DFT results

According to SevenNet-0 (machine-learned potential), WHfO$_4$ (P2$_1$, #4) has a lowest optical phonon at the zone centre (negative if imaginary) of 81.68 cm⁻¹.

At the DFT (r2SCAN) level, a neutral He interstitial in ThAu2 (P6/mmm) (36-atom cell) shows a density of states within about 0.4 eV of the Fermi level of 0.619 states/eV per atom.

At the PBE0@PBE level, the (001) surface of rock-salt KCl (Fm-3m) (6.2 Å film) shows an ionization energy of 7.67 eV. Experimentally, KCl (Fm-3m) has an ionisation energy of 8.6 eV (slow-electron absorption).

At the DFT (r2SCAN) level, CsAg3S2 (C2/m) (remark: doubtful: it includes the strain energy of another functional's geometry) shows a formation energy of -0.52 eV per atom.

At the HSE06@PBE level, a two-dimensional (2D) nanosheet of 4H-GaSe (2 layers) shows a computed smallest direct gap of 2.370 eV. Experiment gives GaSe (P63mc) a band gap of 2.3 eV (film, 3 layers, 77 K, scanning tunnelling spectroscopy).

According to rev-vdW-DF2, Bi substituting for Te (site 5 of 5) in In3GaGeTe5 (C2) (1 in 15) has a density of states within about 0.4 eV of the Fermi level of 0.393 states/eV per atom.

According to DFT (r2SCAN), Zn substituting for Ni in MgLa2Ni2 (P4/mbm) (25% Zn) has a density of states within about 0.4 eV of the Fermi level of 0.755 states/eV per atom.

According to hybrid DFT (HSE06), FeAsS (P21/c) has a computed smallest direct gap of 1.709 eV. As measured, it has a band gap of 0.78 eV.

At the DFT-PBE level, Cs$_4$Sb$_3$P$_3$ (Cm, #8) shows a mean distance from P to its nearest neighbour of 2.142 Å.

At the r2SCAN+D4 level, a two-dimensional (2D) nanosheet of LiOH (P4/nmm, #129) (1 layer) shows an electron affinity of 0.71 eV.

At the DFT-PBEsol level, Ti4CN (F222) shows a density of states within about 0.4 eV of the Fermi level of 0.584 states/eV per atom and an energy of mixing from Ti2N and Ti2C in the I41/amd structure of -8.087 meV/atom.

At the PBE+D3(BJ) level, MoTaSSe$_3$ (P3m1, #156) shows a density of states within about 0.4 eV of the Fermi level of 0.358 states/eV per atom.

According to r2SCAN+rVV10, a free-standing 2D crystal of PdTiMoS6 (Cm, #8) (2-layer stack) has a density of states within about 0.2 eV of the Fermi level of 0.201 states/eV per atom.

At the PET-OMat-S (machine-learned potential) level, Mg3ZnSSeTe2 (Pm) shows a formation energy of -0.94 eV per atom.

According to MACE-MPA-0 (machine-learned potential), a neutral Pd-site vacancy (V$_\text{Pd}$) in PdCoFe (I4mm, #107) (27-atom cell, from the pure elements) (remark: doubtful: it relaxed to a cell whose proportions differ from the given one's by over 8%) has a formation energy of 1.73 eV.

According to vdW-DF, Ge substituting for As in CuAu-I ordered InGaAs2 (P-4m2) (25% Ge) has a computed gap between filled and empty levels of 0.000 eV.

At the DFT (r2SCAN) level, the half-Heusler PdScSb (110) surface (F$\bar{4}$3m, #216) (4.4 Å film) shows an electron affinity of 3.44 eV.

At the DFT-PBE level, the rocksalt NbC (001) surface (Fm$\bar{3}$m, #225) (11.2 Å film) shows a work function of 3.66 eV. In experiments on NbC (Fm-3m), the work function is 3.8 eV.

According to DFT-PBE, the (010) surface of HfZrSi2 (Pmc21) (10.6 Å film) has a mean distance to the nearest neighbour of 2.573 Å, a distance between the film's outermost nuclei of 9.509 Å and a shortest distance between two atoms of 2.423 Å.

At the DFT (r2SCAN) level, a neutral F vacancy in Y2H6P3F3 (P321) (42-atom cell) shows a net spin moment of the cell of 1 μB and a largest spin moment on one atom of 0.059 μB.

At the PET-MAD-S 1.6 (machine-learned potential) level, the (10-10) surface of HfZr2CN2 (P-3m1) (8.4 Å film) shows a surface energy of 2.89 J/m².

At the PBE+D3(BJ) level, As incorporated on the S sublattice (As$_\text{S}$) (site 2 of 4) in Al$_2$SeS (P3m1, #156) (1 in 12) shows a largest spin moment on one atom of 0.206 μB.

According to r2SCANh, neutral Mo on the S site (Mo$_\text{S}$) in MoSeS (P$\bar{3}$m1, #164) (under +3.6% of biaxial strain in the (0001) plane (on the ordered crystal's own axes), 24-atom cell) has a net spin moment of the cell of 2 μB and a largest spin moment on one atom of 1.876 μB.

According to rev-vdW-DF2, Ge substituting for C (site 1 of 2) in graphite (C) (P63/mmc) (1 in 36) has a substitution energy of 5.53 eV.